| Compound | Space group | System | Theory | Result | measured |
|---|---|---|---|---|---|
| Gd2Pd5Ag | P4/mmm | - | r2SCAN | bulk modulus 128 GPa | - |
| Li2FeS2 | P3m1 | - | PBE | density 2.80 g/cm³; energy above competing phases 148 meV/atom; cohesive energy 3.72 eV/atom; states at Fermi level 0.51 per eV per atom | - |
| Cu2WTe4 | I-42m | - | PBE | magnetic moment 0.00 μB per atom | - |
| gallium(III) arsenate | C2/m | - | r2SCAN+U | volume 11.1 Å³ per atom | GaAsO4 (P3121): volume 13.61 Å³/atom (173 K, diffraction) |
| CsSbTeO6 | Imma | - | r2SCAN+rVV10 | magnetic moment 0.00 μB per atom | - |
| Tl2PdI2Cl4 | I4/mmm | - | r2SCAN+rVV10 | formation energy -0.79 eV per atom | - |
| K8Na2O5 | I4/m | spin-paired calculation | r2SCAN | volume 19.9 Å³ per atom | - |
| Na2CuCl2F2 | I4/mmm | - | r2SCAN+rVV10 | computed band gap 0.00 eV | - |
| rubidium dititanate | C2/m | - | r2SCAN+rVV10 | density 3.91 g/cm³; energy above competing phases -2 meV/atom; cohesive energy 5.81 eV/atom | - |
| HfNiSi | Pnma | - | HSE06 | computed band gap 0.00 eV | - |
| Cs2TlIO6 | Fm-3m | - | r2SCAN+rVV10 | volume 15.5 Å³ per atom | - |
| Sr2BN2I | R-3m | - | HSE06 with spin-orbit coupling | band gap with spin-orbit coupling in HSE06 3.60 eV; spin splitting at the valence edge in HSE06 0.000 meV; Rashba coefficient of the valence edge in HSE06 0.00 eV Å; spin splitting at the conduction edge in HSE06 0.000 meV; Rashba coefficient of the conduction edge in HSE06 0.00 eV Å; valley splitting of the valence edge in HSE06 0.000 meV | - |